First-principles data

Crystal & Symmetry & System & Method & Average volume per atom [Å³ per atom] & experimental value \\
\hline
Mg7CdV8O16 & P-1 & - & HSE06 & 9.8 & - \\
HfCo$_4$Al & F$\bar{4}$3m, #216 & - & r2SCAN & 12.8 & - \\
Cu$_7$InCr$_8$O$_{32}$ & P$\bar{1}$, #2 & - & r2SCAN+U & 12.0 & - \\
CuIn$_2$Se$_4$ & Fd$\bar{3}$m, #227 & - & r2SCAN+rVV10 & 23.7 & - \\
Ga$_8$P$_8$PoSe$_{31}$ & P1, #1 & - & optB86b-vdW & 27.8 & - \\
BaAs$_2$P & C2, #5 & - & r2SCAN+rVV10 & 26.4 & - \\
NaCaBN$_2$ & I$\bar{4}$m2, #119 & - & r2SCAN & 17.6 & - \\
LuMoO4 & P2/c & no spin & r2SCAN+rVV10 & 11.5 & - \\
Bi4Si5O14(AsO4) & Pm & - & HSE06 & 14.3 & - \\
La5Bi3 & P63/mcm & - & PBEsol & 33.0 & - \\
Cd4BeTe5 & I-4 & - & r2SCAN & 32.2 & - \\
TaWB$_2$ & Amm2, #38 & - & r2SCAN & 10.8 & - \\
Cu2CdSnSeS3 & Cm & - & r2SCANh & 21.9 & - \\
Ag2CuCoO4 & P2/m & - & PBE0 & 11.3 & - \\
Ca2ZnSi2O7 & P-421m & - & r2SCAN & 12.7 & volume = 12.80 Å³/atom (diffraction) \\
BaCoN & Pnma, #62 & - & r2SCAN & 20.7 & - \\